Crystal  Space group  Functional  Remark  Mean atomic volume [Å³ per atom]  expt.
Au2GeK2Se4  Fddd  PET-MAD-S 1.6 (machine-learned potential)  -  28.5  -
γ''-iron mononitride  -  PET-OMat-S (machine-learned potential)  -  9.4  volume 9.99 Å³/atom (diffraction)
SrSi2 (strontium disilicide)  Fddd  PET-OMAD-S (machine-learned potential)  -  22.0  SrSi2 (P4332): volume 23.26 Å³/atom (diffraction)
2H-TaS2  P63/mmc  rVV10  -  19.7  volume 19.18 Å³/atom (diffraction)
Mo2Nb2W  R-3m  PET-OMat-S (machine-learned potential)  -  16.8  -
Si2GeSn  P3m1  PBE  -  24.9  -
rock-salt tin monotelluride  Fm-3m  PBE  -  33.0  volume 31.11 Å³/atom (diffraction)
CuTaZr  I4mm  PET-MAD-S 1.6 (machine-learned potential)  doubtful: it relaxed to a cell whose proportions differ from the given one's by over 8%  17.6  -
In5As3Sb2  Cm  PBEsol  -  30.6  -
ordered CsI0.5Br0.5  P4/mmm  PBE  -  47.0  -
MnFeO2  I41/amd  PET-OMat-S (machine-learned potential)  -  11.1  -
Nb2PtRu  P4/mmm  r2SCAN  -  16.0  -
Ta3W5  Pmmm  r2SCAN  -  16.6  -
Fe2MnNi9  P-3m1  PBEsol  -  10.7  -
S2SeTeZn4  Pm  LDA  -  21.2  -
AuGa3Pt2  C2  PET-OMat-S (machine-learned potential)  doubtful: it relaxed to a cell whose proportions differ from the given one's by over 8%  18.2  -
AlAsGaP  Cm  PBEsol  -  21.5  -
MoS6W2  Cm  GFN1-xTB (tight binding)  -  17.1  -
K2WCl6 (dipotassium hexachlorotungstate)  Fm-3m  r2SCAN  -  25.9  -
Cs2SnCl6 (cesium hexachlorostannate(IV))  Fm-3m  PET-MAD-S 1.6 (machine-learned potential)  -  31.9  volume 30.97 Å³/atom (diffraction)
Cd3Se3TeZn  R3m  PET-OMat-S (machine-learned potential)  -  29.8  -
HfO4Sn  P21/c  PET-OMAD-S (machine-learned potential)  -  12.3  -
AlGa2InO6  Cm  PBE  -  11.6  -
SbScSe2Te  R3m  PET-OMat-S+D3(BJ) (machine-learned potential)  -  26.2  -